franklinite (ZnFe2O4) was studied in r2SCAN, where its max. atomic moment equals 3.90 μB, its Js equals 0.00 T and its energy advantage of parallel spin alignment over the best alternative arrangement equals -34 meV per magnetic atom. In the lab, ZnFe2O4 (Fd-3m) shows an ordered moment of 4 μB (for Fe, 4.2 K). In the lab, ZnFe2O4 (spinel, Fd-3m) shows a saturation magnetisation of 0.276 T (film, nanostructure, sputtered, annealed 300 C in air, nanocrystalline, cation-disordered, field in plane).
Ag16Cd7RuSi8O32 [P1] was studied in r2SCAN (remark: the magnetic order is undecided), where its max. atomic moment equals 1.24 μB, its Js equals 0.03 T and its energy advantage of parallel spin alignment over the best alternative arrangement equals -1 meV per magnetic atom.
inverse trirutile Mn2TeO6 [P4_2/mnm] was studied in r2SCAN+U, where its max. atomic moment equals 3.42 μB, its Js equals 0.00 T and its energy advantage of parallel spin alignment over the best alternative arrangement equals -24 meV per magnetic atom.
Li2Ni3AlO6 [C2] was studied in r2SCAN, where its max. atomic moment equals 1.60 μB, its Js equals 0.00 T and its energy advantage of parallel spin alignment over the best alternative arrangement equals -89 meV per magnetic atom.
Within r2SCAN, orthorhombic Mn2FeAl [Imm2] is found to have a max. atomic moment of 3.23 μB, a Js of 0.00 T, an absolute spin polarisation at the Fermi level of 0.00 % and an energy advantage of parallel spin alignment over the best alternative arrangement of -63 meV per magnetic atom.
orthorhombic FeZn2 [Cmcm] was studied in r2SCAN, where its max. atomic moment equals 2.73 μB, its Js equals 0.76 T, its absolute spin polarisation at the Fermi level equals 10 % and its energy advantage of parallel spin alignment over the best alternative arrangement equals 13 meV per magnetic atom.
triclinic MnSn8Ge15O48 [P1] was studied in r2SCAN (remark: the magnetic order is undecided), where its max. atomic moment equals 2.26 μB, its Js equals 0.04 T and its energy advantage of parallel spin alignment over the best alternative arrangement equals 0.0 meV per magnetic atom.
Within r2SCAN, VNi15Al4 [P4/m] is found to have a max. atomic moment of 0.29 μB, a Js of 0.13 T and an absolute spin polarisation at the Fermi level of 72 %.
Within r2SCAN, GdCuS2 [P21/c] (remark: the magnetic order is undecided) is found to have a max. atomic moment of 6.97 μB, a Js of 0.00 T and an energy advantage of parallel spin alignment over the best alternative arrangement of -1 meV per magnetic atom.
Th3P4-type U3As4 was studied in r2SCAN+rVV10, where its max. atomic moment equals 2.00 μB, its Js equals 0.45 T, its absolute spin polarisation at the Fermi level equals 100 % and its energy advantage of parallel spin alignment over the best alternative arrangement equals 30 meV per magnetic atom. When it is measured, the ordered moment is 1.82 μB (Th3P4 type, for U, net moment along [111]) and the saturation moment per atom is 0.733 μB (Th3P4 type).
triclinic Y16Ru15SbO48 [P-1] was studied in r2SCAN (remark: the magnetic order is undecided), where its max. atomic moment equals 0.57 μB, its Js equals 0.16 T, its absolute spin polarisation at the Fermi level equals 100 % and its energy advantage of parallel spin alignment over the best alternative arrangement equals 2 meV per magnetic atom.
Within r2SCAN, orthorhombic CoIn8V7O32 [Fmm2] (remark: the magnetic order is undecided) is found to have a max. atomic moment of 2.26 μB, a Js of 0.07 T and an energy advantage of parallel spin alignment over the best alternative arrangement of 0.0 meV per magnetic atom.
orthorhombic CoNi2 [Immm] was studied in r2SCAN, where its max. atomic moment equals 2.03 μB, its Js equals 1.20 T, its absolute spin polarisation at the Fermi level equals 64 % and its energy advantage of parallel spin alignment over the best alternative arrangement equals 91 meV per magnetic atom.
Within r2SCAN, Cu4FeS4 [I-42m] is found to have a max. atomic moment of 3.21 μB, a Js of 0.31 T, an absolute spin polarisation at the Fermi level of 100 % and an energy advantage of parallel spin alignment over the best alternative arrangement of 50 meV per magnetic atom.
Within r2SCAN, triclinic Hf14ZrWO32 [P1] (remark: the magnetic order is undecided) is found to have a max. atomic moment of 0.89 μB, a Js of 0.04 T and an energy advantage of parallel spin alignment over the best alternative arrangement of 0.0 meV per magnetic atom.
Within r2SCAN, L10 NiPt is found to have a max. atomic moment of 0.98 μB, a Js of 0.57 T, an absolute spin polarisation at the Fermi level of 62 % and an energy advantage of parallel spin alignment over the best alternative arrangement of 34 meV per magnetic atom. When Ni0.5Pt0.5 (alloy, Fm-3m) is measured, the ordered moment is 0.28 μB (for Ni, magnetic diffuse neutron scattering). When NiPt (disordered, Fm-3m) is measured, the saturation moment per atom is 0.25 μB (disordered, vibrating sample magnetometer).
triclinic Ga14AlVO24 [P1] was studied in r2SCAN (remark: the magnetic order is undecided), where its max. atomic moment equals 1.50 μB, its Js equals 0.06 T and its energy advantage of parallel spin alignment over the best alternative arrangement equals 0.0 meV per magnetic atom.
Within r2SCAN+U, Ca2CrO4 [Pbca] is found to have a max. atomic moment of 1.60 μB, a Js of 0.00 T and an energy advantage of parallel spin alignment over the best alternative arrangement of -13 meV per magnetic atom.
orthorhombic FeCoB2 [Pmc2_1] was studied in r2SCAN (remark: the magnetic order is undecided), where its max. atomic moment equals 1.77 μB, its Js equals 0.00 T, its absolute spin polarisation at the Fermi level equals 0.00 % and its energy advantage of parallel spin alignment over the best alternative arrangement equals -4 meV per magnetic atom.
Within r2SCAN, Pt31WS32 [Imm2] is found to have a max. atomic moment of 1.91 μB, a Js of 0.00 T and an energy advantage of parallel spin alignment over the best alternative arrangement of -2 meV per magnetic atom.
Within HSE06, Ba4Mn3O10 [Cmce] is found to have a max. atomic moment of 2.55 μB, a Js of 0.00 T and an energy advantage of parallel spin alignment over the best alternative arrangement of -26 meV per magnetic atom. As measured, Ba4Mn3O10 (Cmce) has an ordered moment of 2.23 μB (orthorhombic, zigzag chains of face-sharing trimers, powder, for Mn, neutron diffraction).
tetragonal Sr3Co2O4Cl2 [I4/mmm] was studied in r2SCAN, where its max. atomic moment equals 2.41 μB, its Js equals 0.00 T and its energy advantage of parallel spin alignment over the best alternative arrangement equals -38 meV per magnetic atom.
Within r2SCAN, monoclinic Cu12AuO4(PO4)3 [Cm] (remark: the magnetic order is undecided) is found to have a max. atomic moment of 0.43 μB, a Js of 0.12 T and an energy advantage of parallel spin alignment over the best alternative arrangement of 0.0 meV per magnetic atom.
Within r2SCAN, hexagonal Ti2Mn3Si [P6_3/mmc] (remark: the magnetic order is undecided) is found to have a max. atomic moment of 2.35 μB, a Js of 0.17 T and an absolute spin polarisation at the Fermi level of 19 %.
SrMnGe2O6 [C2/c] was studied in r2SCAN+U+rVV10, where its max. atomic moment equals 4.23 μB, its Js equals 0.00 T and its energy advantage of parallel spin alignment over the best alternative arrangement equals -5 meV per magnetic atom.
Within r2SCAN+rVV10, orthorhombic Sr2PaO4 [Pbam] is found to have a max. atomic moment of 0.63 μB, a Js of 0.00 T and an energy advantage of parallel spin alignment over the best alternative arrangement of -2 meV per magnetic atom.
Within r2SCAN+rVV10, rhombohedral RbUI6 [R-3] is found to have a max. atomic moment of 1.44 μB, a Js of 0.00 T and an energy advantage of parallel spin alignment over the best alternative arrangement of -3 meV per magnetic atom.
Within r2SCAN+rVV10, tetragonal SrTcP [P4/nmm] (remark: the magnetic order is undecided) is found to have a max. atomic moment of 0.28 μB, a Js of 0.08 T, an absolute spin polarisation at the Fermi level of 0.00 % and an energy advantage of parallel spin alignment over the best alternative arrangement of 3 meV per magnetic atom.
CoGa15Bi8P8 [C2] was studied in r2SCAN+rVV10, where its max. atomic moment equals 1.86 μB, its Js equals 0.03 T, its absolute spin polarisation at the Fermi level equals 99 % and its energy advantage of parallel spin alignment over the best alternative arrangement equals 11 meV per magnetic atom.
orthorhombic Sc3MnC4 [Immm] was studied in r2SCAN, where its max. atomic moment equals 2.57 μB, its Js equals 0.00 T, its absolute spin polarisation at the Fermi level equals 0.00 % and its energy advantage of parallel spin alignment over the best alternative arrangement equals -44 meV per magnetic atom.
Within r2SCAN, rhombohedral Mn3Pd5Sn2 [R-3m] is found to have a max. atomic moment of 4.25 μB, a Js of 0.63 T, an absolute spin polarisation at the Fermi level of 7 % and an energy advantage of parallel spin alignment over the best alternative arrangement of -13 meV per magnetic atom.
Within r2SCAN, theta-Fe4Al13 [C2/m] (remark: the magnetic order is undecided) is found to have a max. atomic moment of 0.99 μB, a Js of 0.00 T, an absolute spin polarisation at the Fermi level of 0.00 % and an energy advantage of parallel spin alignment over the best alternative arrangement of -2 meV per magnetic atom.